Computed values

## 2H-MoTe2, two-dimensional structure, 1 layer
r2SCAN+rVV10 results
electron affinity (EA): 3.91 eV
experiment: MoTe2 (P63/mmc): electron affinity = 4.14 eV (film, 5.6 nm, UPS valence edge combined with the Tauc gap)

## trigonal ordered In0.5Ga0.5S0.75Se0.25 (P3m1, No. 156), neutral vacant In site (next to 1 Ga and 3 Se), 32-atom cell
r2SCAN+D3(BJ) results
remark: doubtful: the moment doesn't fit the electron count, so bands are partly filled on this k-mesh
net spin magnetic moment per cell: 0.765 μB
largest on-site spin moment: 0.168 μB

## monoclinic Ni3Se4, (001) face, 10.5 Å film
r²SCAN results
work function φ: 5.40 eV

## tetragonal Nb4C5 (I4/m, No. 87)
PET-OMat-S (machine-learned potential) results
compression modulus: 235 GPa

## tetragonal ZnCr2O4 (I41/amd, No. 141), neutral native O interstitial, 28-atom cell, from the pure elements
GGA-PBE results
formation enthalpy: 2.28 eV

## L12 Au3Ag (Pm-3m, No. 221), (111) face, 4.7 Å film
EAM (force field) results
E_surf: 0.92 J m⁻²

## cubic ordered Mg0.75Cd0.25Te (P-43m, No. 215), neutral native Cd interstitial, 32-atom cell, from the pure elements
GGA-PBE results
formation enthalpy: 1.70 eV

## tetragonal CsRbAgBiBr6 (P4mm, No. 99)
r²SCAN results
remark: doubtful: it includes the strain energy of another functional's geometry
mixing energy relative to Cs2AgBiBr6 and Rb2AgBiBr6 in the P4/mmm structure: -0.507 meV/atom

## trigonal Cd2HgSeTe2 (P3m1, No. 156)
Stillinger-Weber (force field) results
compression modulus: 45 GPa

## monoclinic Hf2ZrSe3Te3 (Cm, No. 8), two-dimensional structure, 1 layer
PBE+D3(BJ) results
E_form: -0.96 eV/atom

## langasite-type Ba3Zn3P2TeO14
PBE+D3 results
V/N: 15.0 Å^3/atom
experiment: volume = 14.28 Å³/atom (293 K, diffraction)

## orthorhombic WMoO5 (Amm2, No. 38), (010) face, 7.5 Å film
r²SCAN results
remark: doubtful: it includes the strain energy of another functional's geometry
E_surf: 0.89 J m⁻²

## tetragonal Sn2CSi (P-4m2, No. 115), Ga at the Sn position, 1 in 16
DFT-LDA results
ΔE_sub: -0.23 eV

## orthorhombic ordered BiSeI0.5Br0.5 (Pmn21, No. 31)
rev-vdW-DF2 results
E_form: -0.61 eV/atom

## tetragonal GaPO4 (I-4, No. 82), Ge at the P position, 1 in 5
GGA-PBE results
ΔE_sub: 5.18 eV

## monoclinic Mg6SeSTe4 (C2/m, No. 12)
GGA-PBEsol results
compression modulus: 55 GPa

## trigonal ordered Ge0.25Si0.75 (P3m1, No. 156)
DFT-LDA results
V/N: 20.3 Å^3/atom

## monoclinic Ta2TiVSi8 (Cm, No. 8)
RPBE results
remark: doubtful: it includes the strain energy of another functional's geometry
E_form: -0.29 eV/atom

## HfTaTi2O8 (C2/m)
GGA-PBEsol results
magnetic moment per atom: 0.08 μB/atom

## Ga2AlP3 (Imm2), (100) surface, 5.8 Å film
GGA-PBEsol results
electron affinity (EA): 5.15 eV

## tetragonal HfO2 (P42/nmc, No. 137), La at the Hf position, under +0.75% of biaxial strain in the (001) plane, 1 in 8
MACE-MPA-0 (machine-learned potential) results
ΔE_sub: 2.13 eV

## C54 TiGe2 (Fddd, No. 70)
r2SCAN+rVV10 results
N(E) within ~0.2 eV of EF: 0.326 states/eV per atom

## hexagonal ordered Mg0.5Zn0.5Se (P63mc, No. 186), (10-10) face, 10.8 Å film
DFT-LDA results
computed bandgap energy: 1.32 eV

## ThTl3, (111) film, about 11 Å thick, with Y for the outermost Th
GGA-PBEsol results
average nearest-neighbour interatomic distance: 3.220 Å
out-of-plane distance between the outermost atoms: 8.508 Å
first-neighbor distance from a substitutional site to the film's host atoms: 3.146 Å

## orthorhombic Ga2AlPAs2 (Imm2, No. 44), (010) face, 17.8 Å film
r²SCAN results
remark: doubtful: it includes the strain energy of another functional's geometry
E_surf: 0.71 J m⁻²

## monoclinic Ta3Ge5Si (C2, No. 5), (001) face, 6.8 Å film
PET-OMAD-S (machine-learned potential) results
E_surf: 1.74 J m⁻²

## YAlSi (Cmcm), neutral Al-on-Y antisite, 36-atom cell
r²SCAN results
N(E) within ~0.4 eV of EF: 0.315 states/eV per atom

## CuSi2P3 (P3m1), (11-20) surface, 5.6 Å film
GGA-PBE results
computed bandgap energy: 0.00 eV

## SrCaRu2O6 (I-42m)
GGA-PBEsol results
magnetic moment per atom: 0.31 μB/atom

## triclinic ordered Cd0.1Hg0.7Zn0.2Te (P1, No. 1)
DFT-LDA results
computed bandgap energy: 0.00 eV

## rhombohedral PtTe (R-3m, No. 166), Br at the Te position, under +1% of biaxial strain in the (0001) plane, 1 in 14
PW91 results
N(E) within ~0.4 eV of EF: 0.452 states/eV per atom

## mohite (Cu2SnS3), (010) face, 17.5 Å film
GGA-PBE results
electron affinity (EA): 4.90 eV